Calculated properties

formula & space group & case & theory & remark & result & measured \\
\hline
TiNbCN & R3m, no. 160 & (11-20) surface plane, 9.2 Å thick & MACE-MPA-0 (machine-learned potential) & - & surface energy 2.47 J/m² & - \\
Sn2CdSeTe2 & P2_1/m, no. 11 & (010) surface plane, 8.8 Å thick & DFT-LDA & doubtful: it includes the strain energy of another functional's geometry & surface energy 0.34 J/m² & - \\
vanadium diselenide & P-3m1, no. 164 & freestanding sheet, 1 layer thick & PBE+D3(BJ) & not the ground state & work function 4.96 eV & VSe2 (P-3m1): work function 5 eV (film, 1 layer, 300 K, synchrotron photoemission) \\
ordered Mg0.375Zn0.625O & Pm, no. 6 & neutral H interstitial (H_i), 32-atom supercell & GGA-PBE & - & largest shift of a host atom 0.444 Å & - \\
CuIn4 & Ccce, no. 68 & (110) surface plane, 5.5 Å thick & PET-OMAD-S (machine-learned potential) & - & surface energy 0.47 J/m² & - \\
BiSb3Te4Se2 & - & freestanding sheet & GGA-PBE & - & energy of mixing from Bi2Te2Se and Sb2Te2Se as such sheets 5.104 meV/atom & - \\
arsenic telluride & C2/m, no. 12 & freestanding sheet, 1 layer thick & PBEsol+D3 & - & mean electron mass 0.10 electron masses & - \\
silicon carbide & P3m1, no. 156 & N replacing C (N_C) (site 1 of 5), site fraction 1/20 & DFT-LDA & - & substitution energy -0.89 eV & - \\
TiGe2O6 & C2, no. 5 & - & GGA-PBEsol & - & volume 14.3 Å³ per atom & - \\
3R-MoSSe & R3m & - & DFT-LDA & - & volume 18.3 Å³ per atom & - \\
ZnSnPAs & Cc, no. 9 & (010) surface plane, 4.1 Å thick & GGA-PBE & - & mean distance to the nearest neighbour 2.416 Å; distance between the film's outermost nuclei 2.513 Å; shortest distance between two atoms 2.330 Å & - \\
ordered W0.5Mo0.5Te2 & C2/m, no. 12 & freestanding sheet, 2-layer & rev-vdW-DF2 & - & calculated band gap 1.00 eV & - \\
copper tungsten sulfide & P-42m, no. 111 & freestanding sheet, 2-layer & vdW-DF-cx & - & ionization potential 5.78 eV & - \\
ordered Ge0.9Si0.1 & R3m, no. 160 & - & r2SCAN+D3(BJ) & - & energy of formation 0.01 eV per atom & - \\
NaAgO2 & C2/m, no. 12 & (100) surface plane, 5.6 Å thick & GGA-PBEsol & - & surface energy 0.25 J/m² & - \\
NbSnS4 & P2/m, no. 10 & freestanding sheet, 2-layer & GGA-PBE & - & work function 5.84 eV & - \\
zirconia & Pnma, no. 62 & (001) surface plane, 19.4 Å thick & r²SCAN & - & ionization potential 6.40 eV & - \\
ordered Sn0.5Ge0.5S2 & P2/m, no. 10 & freestanding sheet, 1 layer thick & r²SCAN & doubtful: it includes the strain energy of another functional's geometry & energy of formation -0.35 eV per atom & - \\
molybdenum ditelluride & - & freestanding sheet & GGA-PBEsol & - & ionization potential 4.95 eV & - \\
WSeS & C2/m & sheet, 3 layers & GGA-PBE & - & ionization potential 4.90 eV & - \\
Li2CrF6 & P4_2/mnm, no. 136 & - & GGA-PBEsol & - & volume 10.3 Å³ per atom & Li2CrF6 (P21/c): volume 10.38 Å³/atom (diffraction) \\
monoclinic hafnium oxide & - & (010) surface plane, 10.4 Å thick & AM05 & doubtful: it includes the strain energy of another functional's geometry & surface energy 2.59 J/m² & - \\
boron subphosphide & R-3m, no. 166 & neutral B vacancy (V_B) (next to 6 B), supercell size: 28 atoms, chemical potential limit: P-rich & GGA-PBEsol & doubtful: it includes the strain energy of another functional's geometry & defect formation energy 4.62 eV & - \\
HfNbO4 & P-4m2, no. 115 & Y replacing Hf (Y_Hf), site fraction 1/4 & GGA-PBEsol & - & density of states within about 0.4 eV of the Fermi level 0.393 states/eV per atom & - \\
face-centered tetragonal indium & - & (001) surface plane, 9.1 Å thick & r²SCAN & doubtful: the k-mesh, or the interpolation on it, may be too coarse & density of states within about 0.2 eV of the Fermi level 0.493 states/eV per atom & - \\
potassium hexafluorotitanate & P-3m1, no. 164 & (10-10) surface plane, 19.8 Å thick & r²SCAN & - & mean distance to the nearest neighbour 2.067 Å; distance between the film's outermost nuclei 17.92 Å; shortest distance between two atoms 1.851 Å & - \\
MoAu5 & P-3m1 & - & EAM (force field) & - & shear modulus (Hill average) 25.37 GPa; Young's modulus (Hill average) 72.16 GPa; highest zone-centre vibration of the computed cell 158.4 cm⁻¹; Poisson's ratio (Hill average) 0.422; longitudinal speed of sound in a polycrystal 3.304 km/s; transverse speed of sound in a polycrystal 1.211 km/s & - \\
Sc4C3 & R-3m & N substituting for C (6-fold site), 4.76% N & DFT-LDA & - & lattice constant a 3.686 Å; lattice constant c 27.05 Å; mean distance from the doped site to its 6 nearest neighbours 2.358 Å; change in volume per atom -0.476 % & - \\
1T-ZrTe2 & P-3m1 & - & DFT-LDA & - & density of states within about 0.4 eV of the Fermi level 0.324 states/eV per atom & - \\
MgSn2SSe2 & P-3m1 & - & r²SCAN & - & lattice constant a 4.089 Å; lattice constant c 10.07 Å & - \\
hexagonal germanium dioxide & - & - & DFT-LDA & - & calculated widest gap near the Fermi level 3.425 eV; calculated gap between filled and empty levels 3.425 eV & band gap 6.6 eV (hexagonal, quartz type) \\
PbGeSTe & R3m, no. 160 & Bi replacing Pb (Bi_Pb), site fraction 1/7 & GGA-PBE & doubtful: it includes the strain energy of another functional's geometry & substitution energy 1.17 eV & - \\